First-principles data

Compound  Space group  Case  Functional  Calculated band gap [eV]  experimental value
CrPt6Bi  #123  -  optB88-vdW  0.0  -
La3CuZrS7  #173  (10-10) biaxial strain, ε = +1.2%  HSE06  2.8  -
In4Al2N5Sb  #156  -  LDA  0.0  -
yttrium orthotantalate  #115  -  GW (G0W0 from LDA)  4.0  YTaO4 (phase not stated): optical gap = 5.0 eV (luminescence excitation spectrum)
Bi3InS2Te4  R3m  -  HSE06+D3(BJ)  0.6  -
RbHg2AlTe4  #23  -  GW (G0W0 from PBEsol)  2.0  -
Ir3RuO8  #148  -  revTPSS  0.0  -
C11b Cr2Al  I4/mmm  -  HSEsol  0.0  -
Ti6PtIn  #200  P = 3 GPa  HSE06  0.0  -
Al5N3As2  I4/mmm  -  HSE06  0.0  -
Ba3Mg6Pt3Ag2Au  Fmm2  -3% biaxial strain in the (010) plane  HSE06  0.0  -
Li2CdSTe  P3m1  +4.5% biaxial strain in the (0001) plane, other dimensions held  HSE06  2.3  -
SrIrGe3  #107  +1.5% [110] uniaxial strain  vdW-DF3-opt2  0.0  -
Ru3RhAl4  Cmmm  -  HSE06  0.0  -
CsCl-type ruthenium monoaluminide  -  [001]–[110] shear strain: +1.5%  HSE06  0.0  unstrained RuAl (Pm-3m): band gap = 0 eV (metallic, no gap)
Cd6SSe4Te  #8  P = 4.5 GPa  r2SCAN  0.0  -
Ru2Ir9Co  #123  (100) biaxial strain, ε = +1%  PBEsol  0.0  -
dititanium trisulfide  #167  -  LDA  0.0  -
CaIn2CdCl6  #146  -  r2SCAN0  5.4  -
B2S2O9  #5  P = 6 GPa  DD-RSH-CAM  12.4  -
In2VAsO8  #82  -  HSE06  3.9  -
scandium monoantimonide  #194  -  OFR2  0.0  -
IrCo2Cu2Al  Imm2  at 12 GPa  HSE06  0.0  -
CdHgZn4O6  #156  -  r2SCAN  0.0  -